Q: What does PBE+U give for the barium niobium manganese oxide BaNbMn4O8 (space group P4/m, #83)?
A: The unit-cell parameter a is 6.554 angstrom and the c is 4.249 angstrom.

Q: What does PBEsol give for the zirconium tantalum silicide ZrTa3Si4 (space group Pmm2, #25) (under 1.5 GPa pressure)?
A: The unit-cell parameter a is 3.375 angstrom, the b-axis length is 7.892 angstrom, the c is 4.806 angstrom, the mass density is 9.684 g/cm^3, the average nearest-neighbour interatomic distance is 2.638 angstrom and the d_min(Ta–first shell) is 2.618 angstrom.

Q: What does PBE give for SiGe5N8 (space group Pm, #6)?
A: The unit-cell parameter a is 8.040 angstrom, the b-axis length is 3.081 angstrom, the c is 8.055 angstrom, the mass density is 4.831 g/cm^3, the average nearest-neighbour interatomic distance is 1.821 angstrom and the angle β between the conventional lattice vectors a and c is 119.9 deg.

Q: What does r²SCAN give for the tantalum titanium carbide Ta5TiC6 (space group C2/m, #12) (ε_biax = +1.5% in the (001) plane)?
A: The unit-cell parameter a is 16.58 angstrom, the b-axis length is 3.196 angstrom, the c is 5.407 angstrom, the mass density is 12.63 g/cm^3, the average nearest-neighbour interatomic distance is 2.228 angstrom and the d_min(Ti–first shell) is 2.225 angstrom.

Task: estimate the PBEsol result for Sn6C5Ge (space group P3m1, #156) (under 4.5 GPa pressure).
Answer: unit-cell parameter a 3.559 angstrom, c 18.43 angstrom, mass density 6.941 g/cm^3, average nearest-neighbour interatomic distance 2.196 angstrom and Sn-site bond distance averaged over the first neighbor shell 2.169 angstrom

Task: estimate the PBE+U result for the calcium magnesium iron oxide CaMgFe4O8 (space group Pmn21, #31).
Answer: unit-cell parameter a 10.75 angstrom, b-axis length 5.182 angstrom and c 5.972 angstrom

Q: What does PBE give for Al3As2Sb (space group I-4m2, #119)?
A: The unit-cell parameter a is 4.172 angstrom, the c is 17.65 angstrom, the mass density is 3.812 g/cm^3, the average nearest-neighbour interatomic distance is 2.531 angstrom, the d_min(Sb–first shell) is 2.644 angstrom and the maximum first-shell Sb–neighbour separation r_max is 2.644 angstrom.

Task: estimate the PBE result for GeSi2N4 (space group Pm) (-3% uniaxial strain along [001]).
Answer: unit-cell parameter a 7.827 angstrom, b-axis length 2.997 angstrom, c 7.578 angstrom, mass density 3.937 g/cm^3, average nearest-neighbour interatomic distance 1.756 angstrom and d_min(Si–first shell) 1.716 angstrom

Task: estimate the PBEsol result for the indium aluminum nitride InAlN2 (space group I-42d, #122).
Answer: unit-cell parameter a 4.700 angstrom, c 9.206 angstrom, mass density 5.547 g/cm^3, average nearest-neighbour interatomic distance 1.965 angstrom, d_min(Al–first shell) 1.900 angstrom and maximum first-shell Al–neighbour separation r_max 1.900 angstrom

Q: What does PBEsol give for the titanium yttrium aluminum oxide TiYAl2O6 (space group P4/mmm, #123) (under 20 GPa pressure)?
A: The unit-cell parameter a is 3.548 angstrom, the c is 7.053 angstrom, the mass density is 5.362 g/cm^3, the average nearest-neighbour interatomic distance is 1.907 angstrom and the avg. NN distance at the Ti site (12 neighbors) is 2.483 angstrom.

Q: What does PBE give for zinc blende aluminum arsenide (under 6 GPa pressure)?
A: The unit-cell parameter a is 5.589 angstrom, the mass density is 3.876 g/cm^3, the average nearest-neighbour interatomic distance is 2.420 angstrom, the d_min(As–first shell) is 2.420 angstrom, the maximum first-shell As–neighbour separation r_max is 2.420 angstrom and the volumetric strain is -7.293 %.
Experiment gives AlAs (F-43m) at ambient pressure a = 5.661 Å (300 K). Experiment gives AlAs (zincblende, F-43m) at ambient pressure a density of 3.76 g/cm³.

Q: What does PBE give for intermetallic FePt2Ni4 (space group R-3m, #166) (ε_biax = -1.6% in the (0001) plane)?
A: The unit-cell parameter a is 2.611 angstrom, the c is 44.44 angstrom, the mass density is 12.93 g/cm^3, the average nearest-neighbour interatomic distance is 2.533 angstrom, the d_min(Pt–first shell) is 2.611 angstrom and the maximum first-shell Pt–neighbour separation r_max is 2.697 angstrom.

Q: What does PBE give for the indium gallium nitride In2GaN3 (space group Cm, #8)?
A: The unit-cell parameter a is 12.76 angstrom, the b-axis length is 3.447 angstrom, the c is 8.205 angstrom, the mass density is 6.503 g/cm^3, the average nearest-neighbour interatomic distance is 2.056 angstrom and the angle β between the conventional lattice vectors a and c is 104.8 deg.

Q: What does PBE give for CaHfNP (space group R3m)?
A: The unit-cell parameter a is 3.504 angstrom, the c is 18.79 angstrom, the mass density is 6.573 g/cm^3 and the average nearest-neighbour interatomic distance is 2.447 angstrom.

Task: estimate the PBE result for B19 TiPd (space group Pmma).
Answer: unit-cell parameter a 4.587 angstrom, b-axis length 2.799 angstrom, c 4.896 angstrom, mass density 8.151 g/cm^3, average nearest-neighbour interatomic distance 2.740 angstrom and d_min(Pd–first shell) 2.740 angstrom
Experimentally, it has a = 4.55 Å (powder, X-ray diffraction, on the paper's own axes).

Q: What does PBE give for stishovite (SiO2) (space group P42/mnm)?
A: The unit-cell parameter a is 4.229 angstrom, the c is 2.689 angstrom, the mass density is 4.148 g/cm^3 and the average nearest-neighbour interatomic distance is 1.773 angstrom.
In the lab, SiO2 (P42/mnm) shows a = 4.178, c = 2.666 Å (powder X-ray diffraction) and a density of 4.29 g/cm³ (stishovite, quenched, zero pressure).

Task: estimate the PBE+U result for MgVGeO5 (space group P-1, #2).
Answer: unit-cell parameter a 5.187 angstrom, b-axis length 5.615 angstrom and c 6.904 angstrom

Q: What does PBEsol give for ZrSi2 (zirconium disilicide) (space group Fddd, #70) (ε_biax = +3% in the (001) plane)?
A: The unit-cell parameter a is 5.215 angstrom, the b-axis length is 8.846 angstrom, the c is 8.850 angstrom, the mass density is 4.796 g/cm^3, the average nearest-neighbour interatomic distance is 2.649 angstrom and the d_min(Zr–first shell) is 2.702 angstrom.
In the lab, unstrained ZrSi2 (phase not stated) shows a density of 4.88 g/cm³ (orthorhombic).

Q: What does r²SCAN give for Ag2V3S6Te (space group P-62m, #189) (uniaxial strain ε = +2.4% along [1-100])?
A: The unit-cell parameter a is 5.624 angstrom, the c is 8.006 angstrom, the mass density is 5.292 g/cm^3, the average nearest-neighbour interatomic distance is 2.393 angstrom, the d_min(Te–first shell) is 2.630 angstrom and the maximum first-shell Te–neighbour separation r_max is 2.630 angstrom.
Experiment gives unstrained Ag2V3S6Te (P-62m) a = 5.535, c = 8.025 Å (293 K, X-ray diffraction).

Task: estimate the PBEsol result for the potassium tantalum niobium oxide K2TaNbO6 (space group Amm2, #38).
Answer: unit-cell parameter a 3.982 angstrom, b-axis length 7.964 angstrom, c 8.031 angstrom, mass density 5.843 g/cm^3, average nearest-neighbour interatomic distance 2.119 angstrom and d_min(Nb–first shell) 1.907 angstrom

Q: What does PBEsol give for the molybdenum chromium nitride Mo2CrN3 (space group R-3, #148)?
A: The unit-cell parameter a is 4.835 angstrom, the c is 16.37 angstrom, the mass density is 8.595 g/cm^3 and the average nearest-neighbour interatomic distance is 2.070 angstrom.

Q: What does r²SCAN give for Bi5Sb3 (space group R3m)?
A: The unit-cell parameter a is 8.943 angstrom, the c is 12.12 angstrom, the mass density is 8.371 g/cm^3, the average nearest-neighbour interatomic distance is 3.006 angstrom, the d_min(Sb–first shell) is 2.996 angstrom and the maximum first-shell Sb–neighbour separation r_max is 3.005 angstrom.

Task: estimate the PBEsol result for ZrTiO4 (zirconium titanate) (space group Pmn21, #31) (ε_biax = -2% in the (001) plane).
Answer: unit-cell parameter a 3.814 angstrom, b-axis length 6.109 angstrom, c 9.488 angstrom, mass density 3.051 g/cm^3, average nearest-neighbour interatomic distance 1.878 angstrom and d_min(O–first shell) 1.770 angstrom
As measured, unstrained ZrTiO4 (orthorhombic, Pbcn) has a density of 5.15 g/cm³ (theoretical density from unit cell).

Q: What does PBE+D3(BJ) give for B4NPAs2 (space group Pmm2) (at 1.5 GPa) (remark: doubtful: the k-mesh, or the interpolation on it, may be too coarse)?
A: The unit-cell parameter a is 3.117 angstrom, the c is 5.451 angstrom, the d_min(P–first shell) is 1.763 angstrom and the maximum first-shell P–neighbour separation r_max is 1.776 angstrom.